Simulation summary

DFT (r2SCAN) gives Rb₂MgAlGe₂ in Pccm, No. 49 a formation energy from the elements of -0.23 eV atom⁻¹.

DFT (r2SCAN) predicts that CeCuZn7Co15S32 in Cm (no spin) has a formation energy from the elements of -0.69 eV atom⁻¹.

DFT (r2SCAN) gives Sc3ZrP4 in P63/mmc a formation energy from the elements of -1.63 eV atom⁻¹.

DFT (r2SCAN) predicts that CaTi2O5 in Pnma has a formation energy from the elements of -3.37 eV atom⁻¹.

DFT (r2SCAN) predicts that AgNiO₂ in Cm, No. 8 has a formation energy from the elements of -0.71 eV atom⁻¹.

r2SCAN+U gives RbBaBiF₆ in P3, No. 143 a formation energy from the elements of -3.26 eV atom⁻¹.

r2SCAN0 gives BeAl₁₅Hf₇O₃₆(AsO₄) in P1, No. 1 a formation energy from the elements of -3.31 eV atom⁻¹.

DFT (r2SCAN) predicts that TiTa4N5 in P-62m has a formation energy from the elements of -1.43 eV atom⁻¹.

DFT (r2SCAN) gives Fe₂Pd₅Au₂ in C2/m, No. 12 a formation energy from the elements of -0.10 eV atom⁻¹.

DFT (r2SCAN) predicts that LaFe4P12 in Im-3 has a formation energy from the elements of -0.56 eV atom⁻¹.

DFT (r2SCAN) gives Pb₁₅GdGeS₁₅ in I4mm, No. 107 a formation energy from the elements of -0.69 eV atom⁻¹.

r2SCAN+rVV10 gives MgCdZnS₃ in Cc, No. 9 a formation energy from the elements of -1.14 eV atom⁻¹.

DFT (r2SCAN) predicts that Hf₃SnO₈ in C2/c, No. 15 has a formation energy from the elements of -3.31 eV atom⁻¹.

r2SCAN+rVV10 gives KBaPdTaO6 in P63mc a formation energy from the elements of -2.36 eV atom⁻¹.

In the lab, MgV2O6 (C2/m) shows a formation enthalpy of -526.19 kcal/mol (298 K). r2SCAN+U predicts that MgV2O6 in Pbca has a formation energy from the elements of -2.54 eV atom⁻¹.

DFT (r2SCAN) gives K₂MgSiTe₂S₂ in P4̄2₁m, No. 113 a formation energy from the elements of -1.09 eV atom⁻¹.

DFT (r2SCAN) gives Ni₂Pt₈Cu₃Zn₂Al in P4/mmm, No. 123 a formation energy from the elements of -0.42 eV atom⁻¹.

DFT (r2SCAN) predicts that AgGa2O3(OH) in Pmn21 has a formation energy from the elements of -1.56 eV atom⁻¹.

DFT (r2SCAN) gives RbNb₅O₁₃ in Immm, No. 71 a formation energy from the elements of -2.85 eV atom⁻¹.

r2SCAN+rVV10 gives ordered ReTe₀.₇₅S₁.₂₅ in R3m, No. 160 a formation energy from the elements of -0.47 eV atom⁻¹.

r2SCAN+rVV10 gives GaPHF in P3̄m1, No. 164 a formation energy from the elements of -0.95 eV atom⁻¹.

r2SCAN+U gives CuZn₃B₆O₁₃ in Cm, No. 8 a formation energy from the elements of -2.28 eV atom⁻¹.

In experiments on CaMnO3 (Pnma), the formation enthalpy is -1238 kJ/mol (powder). r2SCAN+U predicts that CaMnO₃ in R3̄c, No. 167 has a formation energy from the elements of -2.53 eV atom⁻¹.

r2SCAN+rVV10 predicts that K₄Na₄Tl₃InAl₄F₂₄ in P4̄3m, No. 215 has a formation energy from the elements of -3.25 eV atom⁻¹.

DFT (r2SCAN) gives Mg₃Ga₂Te₄O₁₈ in P321, No. 150 a formation energy from the elements of -1.72 eV atom⁻¹.

r2SCAN+rVV10 predicts that SrSn2Bi in R-3m has a formation energy from the elements of -0.47 eV atom⁻¹.

DFT (r2SCAN) predicts that Pd5Cu2Ge in Pbam has a formation energy from the elements of -0.29 eV atom⁻¹.

DFT (r2SCAN) gives BiScO₄ in Pca2₁, No. 29 a formation energy from the elements of -2.10 eV atom⁻¹.

r2SCAN+D4 gives Li₄C₂₄O₁₅N₄H₂₄Te in P1, No. 1 a formation energy from the elements of -0.54 eV atom⁻¹.

DFT (r2SCAN) gives Hf9AlSi4 in Fmmm a formation energy from the elements of -0.71 eV atom⁻¹.

DFT (r2SCAN) gives Ir6Sn5B2 in P-62m a formation energy from the elements of -0.30 eV atom⁻¹.

DFT (r2SCAN) gives Ti₇Tl₂B₁₂ in P6̄m2, No. 187 a formation energy from the elements of -0.92 eV atom⁻¹.